{"formula": "CrN5V4", "sg": "I4/m, no. 87", "xc": "LDA", "remark": "doubtful: it includes the strain energy of another functional's geometry", "formation energy [eV per atom]": -1.48}
{"formula": "CoCu", "sg": "C2/m, no. 12", "xc": "GGA-PBEsol", "formation energy [eV per atom]": 0.14}
{"formula": "AlB2N3", "sg": "Cmcm", "xc": "LDA", "remark": "doubtful: it includes the strain energy of another functional's geometry", "formation energy [eV per atom]": -1.18}
{"formula": "TiCo2Ga", "sg": "P4/mmm", "xc": "MACE-MPA-0 (machine-learned potential)", "formation energy [eV per atom]": -0.43, "observed": "TiCo2Ga (Fm-3m): formation enthalpy = -217 kJ/mol (give or take 0.027, at 298 K, by direct synthesis calorimetry)"}
{"formula": "HfS2Se2W", "sg": "P3m1, no. 156", "xc": "r²SCAN+rVV10", "remark": "doubtful: it includes the strain energy of another functional's geometry", "formation energy [eV per atom]": -1.05}
{"formula": "BN2Sc", "sg": "P-6m2, no. 187", "xc": "LDA", "formation energy [eV per atom]": 0.01}
{"formula": "ordered Ga0.625Al0.375As", "sg": "P3m1, no. 156", "case": "P3m1 configuration, 25% heteroatomic pairs", "xc": "LDA", "remark": "doubtful: it includes the strain energy of another functional's geometry", "formation energy [eV per atom]": -0.35}
{"formula": "LaNaO6Zr2", "sg": "Pmm2, no. 25", "xc": "RPBE", "remark": "doubtful: it includes the strain energy of another functional's geometry", "formation energy [eV per atom]": -3.01}